Simulation summary

| formula | space group | system | functional | bulk modulus K [GPa] | experiment |
|---|---|---|---|---|---|
| GaSb-I | - | - | PBEsol | 52 | bulk modulus = 56 GPa (zincblende) |
| Al8Au4Y | No. 139 | - | PET-OMat-S (machine-learned potential) | 97 | - |
| MoSeTe | No. 187 | - | PBE+D3(BJ) | 53 | - |
| rutile O2Ti | - | - | PBE | 208 | bulk modulus = 217.1 GPa (rutile, adiabatic) |
| Ga3N8Nb3 | No. 6 | - | PET-MAD-S 1.6 (machine-learned potential) | 119 | - |
| NNb | No. 225 | fixed ZrN cell | MACE-MPA-0 (machine-learned potential) | 155 | unstrained NNb (Fm-3m): bulk modulus = 348 GPa |
| Ge2O8SiSn | No. 71 | - | MACE-MPA-0 (machine-learned potential) | 211 | - |
| Ga2S3 | No. 167 | - | PET-OMat-S (machine-learned potential) | 83 | Ga2S3 (Cc): bulk modulus = 47 GPa (powder, high-pressure X-ray diffraction) |
| GeLi2MgO4 | No. 12 | - | PBEsol | 113 | - |
| InTe | No. 194 | at a pressure of 2 GPa | PET-OMat-S+D3(BJ) (machine-learned potential) | 35 | InTe (I4/mcm): bulk modulus = 28.7 GPa (high-pressure diffraction) |
| AsB2GaSb2 | No. 156 | - | PET-OMat-S (machine-learned potential) | 74 | - |
| fcc HNi | - | - | r2SCAN | 220 | bulk modulus = 191 GPa (gamma2, fcc metal lattice with octahedral H (rocksalt), powder, 300 K, x-ray diffraction equation of state) |
| AsFe2IZr2 | No. 160 | - | MACE-MPA-0 (machine-learned potential) | 139 | - |
| Cd2S3Zn | No. 44 | - | Stillinger-Weber (force field) | 65 | - |
| fcc Pt | - | - | PBEsol | 291 | bulk modulus = 282.7 GPa (fcc, 300 K) |
| Cu | Fm-3m | - | PBEsol | 166 | bulk modulus = 140 GPa (cold-drawn) |
| VIr3 | Pm-3m | on the lattice of TaIr3 | PBEsol | 249 | - |
| Li4PdCdGa2 | R3m | - | PET-OMAD-S (machine-learned potential) | 57 | - |
| Li2HfMoO6 | R-3 | - | SevenNet-l3i5 (machine-learned potential) | 136 | - |
| Fe2Ni5Pt | No. 123 | - | PET-OMat-S (machine-learned potential) | 124 | - |
| InS | No. 194 | fixed InSe cell | MACE-MPA-0+D3(BJ) (machine-learned potential) | 9 | - |
| bcc Mo | - | - | MS2 | 278 | bulk modulus = 261 GPa (293 K) |
| HfTi2MoN4 | P4/mmm | - | MACE-MPA-0 (machine-learned potential) | 254 | - |
| NbTiCN | P3m1 | - | MACE-MPA-0 (machine-learned potential) | 291 | - |
| CsCl-type RuTi | - | - | PBEsol | 235 | - |
| Co2CuNi | No. 139 | - | MACE-MPA-0 (machine-learned potential) | 190 | - |
| HgCdS2 | P3m1 | - | SevenNet-l3i5+D3(BJ) (machine-learned potential) | 57 | - |
| CoMgO2 | No. 123 | - | PET-OMat-S (machine-learned potential) | 103 | - |
| matlockite-type CaFI | No. 129 | - | PBEsol | 21 | - |
| Fe3Sn | No. 221 | - | CHGNet 0.3.0 (machine-learned potential) | 107 | - |
| Ca2F6Sr | No. 164 | - | SevenNet-l3i5 (machine-learned potential) | 76 | - |
| Y3Sc2InN6 | Cm | - | PET-OMat-S (machine-learned potential) | 165 | - |